DFT results

1. Co2PtCu2 (Immm): DFT (PBEsol) average volume per atom 11.8 Å3/atom
2. Cs2ThI2Br4 (I4/mmm): r2SCAN meta-GGA average volume per atom 43.8 Å3/atom
3. ScVFe2 (P4/mmm): DFT (PBEsol) average volume per atom 12.9 Å3/atom
4. BaAlSiH (P3m1): HSE06 hybrid DFT average volume per atom 20.9 Å3/atom
5. CaZnSn (P63mc): r2SCAN meta-GGA average volume per atom 23.6 Å3/atom [experiment: volume = 23.86 Å³/atom (diffraction)]
6. Hf4Zr4Mo3WIr4 (P-43m): PET-MAD-S 1.6 (machine-learned potential) average volume per atom 17.8 Å3/atom
7. Be2AlGaSi2N6 (P1): DFT (PBEsol) average volume per atom 9.2 Å3/atom
8. Mg3CdSn2O8 (Pm): SevenNet-l3i5 (machine-learned potential) average volume per atom 12.1 Å3/atom
9. V4Al5 (I4/mmm): DFT (PBEsol) average volume per atom 14.1 Å3/atom
10. SrGe2Br6 (C2/m): rev-vdW-DF2 average volume per atom 32.0 Å3/atom
11. Mo4Rh5Zn (P4/mmm): r2SCAN meta-GGA average volume per atom 14.3 Å3/atom
12. Ba2RaAl3Si3H3 (R3): PET-MAD-S 1.6 (machine-learned potential) average volume per atom 21.9 Å3/atom
13. SrZnO2 (Pnma): PET-MAD-S 1.6 (machine-learned potential) average volume per atom 13.7 Å3/atom [experiment: volume = 13.90 Å³/atom (diffraction)]
14. Zr2HfNbSi4Bi4 (I4mm): PET-OMAD-S (machine-learned potential) average volume per atom 20.4 Å3/atom
15. Ba3SrRh4Co4Sn8 (I4mm): r²SCAN+rVV10 average volume per atom 21.7 Å3/atom
16. ZrSe2 (R-3m): r²SCAN+D3(BJ) average volume per atom 26.2 Å3/atom